Benchmark for NaBa4Al2B8O18Br3 (P42nm)

Volume: calculated: r2SCAN meta-GGA 14.28 Å³/atom; r2SCAN0 14.09 Å³/atom | lab: 13.98 Å³/atom (296 K, diffraction)